Calculated properties

compound  symmetry  system  experiment  method  calculated band gap [eV]
orthorhombic Ga₅P₃As₂  Imm2, orthorhombic  same cell size and shape as Al₅P₃As₂  unstrained GaAs0.4P0.6 (alloy, F-43m): band gap = 2.1 eV (300 K)  M06-HF  5.85
rhombohedral Ti₃N  R3̄c, rhombohedral  -  -  PBEsol  0.00
tetragonal CaZr₂Ni₂  I4/mmm, tetragonal  -  -  HSE06  0.00
hexagonal ZrTaP  P6̄2m, hexagonal  -  -  HSE06  0.00
cubic MgSc₂Au  Fm3̄m, cubic  -  -  HSE06  0.00
orthorhombic Cs₃AuI₂  Immm, orthorhombic  -  -  r²SCAN  3.63
MgCuP  P63mc  -  -  HSE06  1.01
hexagonal V₂Nb₃N₅  P6̄m2, hexagonal  same cell size and shape as Ta₂Nb₃N₅  -  LDA  0.00
rhombohedral SnZrI₆  R3̄, rhombohedral  -  -  PBEsol  0.93
tetragonal Li₂PbGeS₄  I4̄2m, tetragonal  ε_[001] = -1.2%, uniaxial  unstrained Li2PbGeS4 (I-42m): band gap = 2.41 eV  DD-r2SCANH  3.50
hexagonal Hf₂Ti₂Al₃  P6/mmm, hexagonal  -  -  WC  0.00
cubic ZrNiCuAl  F4̄3m, cubic  +0.75% (001) biaxial strain  -  LDA  0.00
orthorhombic SrPb₄Se₄S  Immm, orthorhombic  -  -  GW (G0W0@HSE06)  1.46
hexagonal zirconium monoxide  -  sheared by +3.6% between the [0001] and [11̄00] axes  -  r²SCAN  0.00
tetragonal Ti₃Cu₂Zn  P4/mmm, tetragonal  same cell size and shape as Sc₃Cu₂Zn  -  r2SCAN+SOC  0.00
orthorhombic BaCuInSn₂  Imm2, orthorhombic  -  -  GAM  0.00